Simulation summary

When Sc2WFe5B2 (P4/mbm, no. 127) is calculated with DFT-r2SCAN, the mean atomic volume is 12 Å3/atom.
When Tl4SmY3S8 (R-3m, no. 166) is calculated with r²SCAN+rVV10, the mean atomic volume is 26 Å3/atom.
When Pd4Pt4Te (I4/mmm, no. 139) is calculated with DFT-r2SCAN, the mean atomic volume is 16 Å3/atom.
When lead molybdenum sulfide Chevrel phase is calculated with DFT-r2SCAN, the mean atomic volume is 19 Å3/atom. As measured, it has a volume of 18.63 Å³/atom (diffraction).
We ran DFT-r2SCAN on YNi4Sn (F-43m) and found that its mean atomic volume is 14 Å3/atom.
When Sc4Fe2Ga5 (P2/m) is calculated with DFT-r2SCAN, the mean atomic volume is 18 Å3/atom.
When C15H12N2O3 (P21, no. 4) is calculated with r²SCAN+rVV10, the mean atomic volume is 10 Å3/atom.
We ran DFT-r2SCAN on Pm2O2(CO3) (Cmcm, no. 63) and found that its mean atomic volume is 13 Å3/atom.
When Zr6CoPd2 (P-62m) is calculated with DFT-r2SCAN, the mean atomic volume is 20 Å3/atom.
When Y2H2Br3Cl (P3m1, no. 156) is calculated with r²SCAN+rVV10, the mean atomic volume is 21 Å3/atom.
We ran r²SCAN+rVV10 on zirconium(IV) bromide (P2/c, no. 13) and found that its mean atomic volume is 32 Å3/atom.
We ran r²SCAN+rVV10 on Rb4RhSbCl12 (P4/mmm, no. 123) and found that its mean atomic volume is 27 Å3/atom.
When Fr2Rb3IO6 (C2/m, no. 12) is calculated with DFT-r2SCAN, the mean atomic volume is 21 Å3/atom.
When Np2O2Te (I4/mmm) is calculated with DFT-r2SCAN, the mean atomic volume is 21 Å3/atom.
When chromous phosphate (P-1, no. 2) is calculated with r²SCAN+U, the mean atomic volume is 12 Å3/atom.
We ran r²SCAN+U on MgZn2Fe3O8 (R-3m) and found that its mean atomic volume is 11 Å3/atom.
We ran r²SCAN+rVV10 on Tl3CeSb2Se6 (C2/m, no. 12) and found that its mean atomic volume is 29 Å3/atom.
When Cs2NbI2Cl4 (I4/mmm, no. 139) is calculated with r²SCAN+rVV10, the mean atomic volume is 34 Å3/atom.
We ran r²SCAN+U on Li2FeWO6 (P1) and found that its mean atomic volume is 10 Å3/atom.
We ran DFT-r2SCAN on CrCo3 (Pmmn) and found that its mean atomic volume is 11 Å3/atom.
When Ca2Zn3Al (Cm) is calculated with DFT-r2SCAN, the mean atomic volume is 21 Å3/atom.
We ran DFT-r2SCAN on PrScTeO6 (P-31c, no. 163) and found that its mean atomic volume is 14 Å3/atom.
We ran r²SCAN+U on CaFeSi2O6 (P-1) and found that its mean atomic volume is 12 Å3/atom. Experimentally, CaFeSi2O6 (C2/c) has a volume of 11.35 Å³/atom (diffraction).
When NiAsSe (Pca21, no. 29) is calculated with DFT-r2SCAN, the mean atomic volume is 17 Å3/atom. Experimentally, NiAsSe (P213) has a volume of 16.66 Å³/atom (diffraction).